PBEsol+U predicts that a Si_Al center in La2FeAlO6 [R-3, #148] (site fraction 1/4) has a total spin magnetic moment of the cell of 19 Bohr magnetons and a largest on-site spin moment of 4.157 Bohr magnetons.

DFT (PBE) predicts that RhCo2 (10-10) [P-3m1, #164] (9.0 Å thick film) has a work function of 4.62 eV.

DFT (PBEsol) predicts that a F_O center in ordered Sn0.5Si0.5O2 [I-4, #82] (with 5% fluorine) has a total spin magnetic moment of the cell of 1 Bohr magnetons.

hybrid DFT (HSE06) predicts that tetragonal SrTiO3 (1 0 0) [I4/mcm, #140] (11.1 Å thick film) has a theoretical Eg (direct) of 4.039 eV. As measured, bulk SrTiO3 (perovskite, I4/mcm) has a band gap of 3.26 eV (single crystal, 3 K, optical absorption).